crystal & space group & case & theory & remark & result & experiment \\
\hline
ordered W$_{0.5}$Mo$_{0.5}$SSe & No. 187 & (0001)-plane biaxial strain: -1.5% & r2SCAN+rVV10 & - & calculated minimum direct energy gap 0.892 eV & W0.5Mo0.5SSe (alloy, P63/mmc): optical gap = 1.74 eV (nanostructure, UV-Vis absorbance) \\
MoReS$_2$Se$_2$ & - & two-dimensional (2D) nanosheet & LDA & - & D(E) averaged from about 0.2 eV below to about 0.2 eV above E$_F$ 0.466 states/eV per atom & - \\
ScTaFe$_2$ & No. 225 & cell parameters taken from TiTaFe$_2$ & PW91 & - & calculated VBM–CBM gap 0.0 eV & - \\
Hf3S4Se2 & P3m1 & - & LDA & doubtful: it includes the strain energy of another functional's geometry & ΔE relative to the P$\bar{3}$m1 ordered structure (33% unlike pairs) -0.092 meV atom⁻¹ & - \\